First-principles data

Task: estimate the r2SCAN+rVV10 result for In3GaBi4 (space group P-43m).
Answer: ΔH$_{f}$ 0.06 eV atom⁻¹

Task: estimate the r2SCAN result for YSc$_{5}$Cu$_{6}$ (space group Immm).
Answer: ΔH$_{f}$ -0.25 eV atom⁻¹

Task: estimate the r2SCAN result for CaAg$_{4}$Al$_{6}$ (space group P-6m2).
Answer: ΔH$_{f}$ -0.14 eV atom⁻¹

Q: What does r2SCAN give for Ag$_{6}$Se$_{2}$ClF (space group R3)?
A: The ΔH$_{f}$ is -0.43 eV atom⁻¹.

Q: What does r2SCAN give for B2 ZrIr?
A: The ΔH$_{f}$ is -0.84 eV atom⁻¹.

Q: What does r2SCAN give for CaP$_{7}$ (space group P2$_{1}$/c)?
A: The ΔH$_{f}$ is -0.40 eV atom⁻¹.

Task: estimate the r2SCAN result for V$_{5}$Pd$_{4}$Pt (space group P4/mmm).
Answer: ΔH$_{f}$ -0.30 eV atom⁻¹

Task: estimate the r2SCAN+rVV10 result for C$_{10}$H$_{8}$F$_{3}$NO (space group P-1).
Answer: ΔH$_{f}$ -0.42 eV atom⁻¹

Task: estimate the r2SCAN result for CsCl-type YCu.
Answer: ΔH$_{f}$ -0.22 eV atom⁻¹
As measured, it has a formation enthalpy of -39 kJ/mol.

Task: estimate the r2SCAN result for HfZr$_{2}$RhAu$_{2}$Al$_{3}$ (space group Amm2).
Answer: ΔH$_{f}$ -0.81 eV atom⁻¹

Q: What does r2SCAN give for CeYS$_{3}$ (space group Pnma)?
A: The ΔH$_{f}$ is -2.42 eV atom⁻¹.

Task: estimate the r2SCAN result for SrCaF2 (space group R-3m).
Answer: ΔH$_{f}$ -3.10 eV atom⁻¹

Task: estimate the r2SCAN result for La4RuIr (space group C2/c).
Answer: ΔH$_{f}$ -0.47 eV atom⁻¹

Q: What does r2SCAN give for KCeNbO$_{5}$ (space group C2/c)?
A: The ΔH$_{f}$ is -3.02 eV atom⁻¹.

Task: estimate the r2SCAN+rVV10 result for Na$_{2}$TlBiI$_{6}$ (space group R3).
Answer: ΔH$_{f}$ -0.91 eV atom⁻¹

Task: estimate the r2SCAN result for K$_{2}$C$_{3}$O$_{5}$N$_{4}$ (space group P2$_{1}$/c).
Answer: ΔH$_{f}$ -0.53 eV atom⁻¹